First-principles data

With RPBE on rescaled PBEsol geometries, we obtain for NiSi2 (2 2 1) (fluorite structure, unreconstructed, terrace ending in a whole Si-Ni-Si layer, vicinal to (111), lowest-energy edge termination in PBEsol at midway chemical potentials, whose least coordinated atom is Ni with 6 neighbours, stoichiometric) (remark: not checked against measurements) a work function of 4.58 eV.

With RPBE, we obtain for a pseudomorphic monolayer of Ta on Mo(110) (remark: the added element's arrangement is assumed) a work function of 4.64 eV.

With optB88-vdW//rev-vdW-DF2, we obtain for the (100) surface of NiSi (Pnma) (outer planes as cut: Si/Ni/Ni/Si at depths of 0.0/0.9/1.0/1.9 Å, axes: 5.2 × 3.4 × 5.6 Å) (remark: not checked against measurements) a work function of 5.04 eV. Measurements on NiSi (Pnma) find a work function of 4.84 eV.

With RPBE, we obtain for Cu(100) under 3% of biaxial compression a work function of 4.38 eV.

Calculations on cubic AlNi (3 2 0) (Pm-3m) (unreconstructed, vicinal to (110), second lowest-energy edge termination in PBEsol at midway chemical potentials, whose least coordinated atom is Ni with 8 neighbours, with 0.5 fewer Al atoms per period than the crystal and its terraces would have) with r2SCAN+rVV10 on rescaled PBEsol geometries (remark: not checked against measurements) yield a work function of 4.73 eV. In experiments on AlNi (CsCl structure (B2), Pm-3m), the work function is 4.81 eV ((110) face, photoemission low-energy cutoff).

Calculations on cubic AlRu (2 0 1) (Pm-3m) (unreconstructed, vicinal to Al-ended (100), second lowest-energy edge termination in PBEsol at midway chemical potentials, whose least coordinated atom is Al with 8 neighbours, with 0.5 fewer Al atoms per period than the crystal and its terraces would have) with GGA-PBEsol (remark: not checked against measurements) yield a work function of 4.35 eV.

With optB88-vdW//rev-vdW-DF2, we obtain for the (10-11) surface of NbSi2 (P6422) (outer planes as cut: NbSi/Nb/NbSi/Si at depths of 0.0/0.6/1.2/1.7 Å) (remark: not checked against measurements) a work function of 4.15 eV. Measurements on NbSi2 (P6222) find a work function of 4.34 eV.

With optB88-vdW//rev-vdW-DF2, we obtain for orthorhombic Rh2Si (1 0 1) (Pnma) (outer planes as cut: Rh/Rh/Si/Si at depths of 0.0/0.2/0.5/1.5 Å, axes: 5.5 × 3.9 × 7.4 Å) (remark: not checked against measurements) a work function of 4.81 eV.

Calculations on tetragonal MoSi2 (2 1 1) (I4/mmm) (outer planes as cut: Si/Mo/Si/Si at depths of 0.0/0.5/0.9/1.4 Å, axes: 3.2 × 3.2 × 7.9 Å) with RPBE//rev-vdW-DF2 (remark: not checked against measurements) yield a work function of 4.38 eV. Experiment gives MoSi2 (I4/mmm) a work function of 4.73 eV.

With RPBE, we obtain for the (0001) facet of Co a work function of 4.75 eV.

With r2SCAN+rVV10//rev-vdW-DF2, we obtain for the (310) surface of CoSi (P213) (outer planes as cut: Si/Co/Si/Co at depths of 0.0/0.1/0.4/0.6 Å) (remark: not checked against measurements) a work function of 4.61 eV. In the lab, CoSi (P213) shows a work function of 4.87 eV (polycrystal).

With rev-vdW-DF2, we obtain for tetragonal Al3V (1 1 0) (I4/mmm) (outer planes as cut: Al2/AlV/Al2/AlV at depths of 0.0/1.3/2.7/4.0 Å, axes: 3.8 × 3.8 × 8.3 Å) (remark: not checked against measurements) a work function of 4.06 eV.